Formula  Space group  System  Functional  Remark  Result  measured
GeSi7  P-43m  (001)-plane biaxial strain: -1.5%  HSE06@PBE  -  calculated E_g (direct) 0.822 eV  -
2H-Ag  -  -  DFT-PBEsol  -  ρ × λ parallel to the c axis 8.730 10⁻¹⁶ Ω m²  -
ScZnInO4  R3m  -  AM05  -  CBM effective mass 0.27 mₑ  -
Pb3P2As4Cl4  P3m1  under an applied pressure of 4 GPa  rev-vdW-DF2  -  relative change in volume ΔV/V_0 -12.21 %  -
Al4P3As  Amm2  -  DFT-PBE  -  mean atomic volume 21.5 Å³ per atom  -
CdCuO2  Pmc21  -  DFT-PBE  doubtful  N(E) within ~0.2 eV of E_F 0.013 states/eV per atom  -
anatase-type ZrO2  -  -  WC  -  calculated E_g (direct) 4.116 eV  ZrO2 (monoclinic, P21/c): smallest direct gap = 5.3 eV (electron energy loss spectroscopy)
SnSiC2  P3m1  uniaxially strained by -1.5% along [1-100]  DFT-PBEsol  -  mean atomic volume 12.9 Å³ per atom  -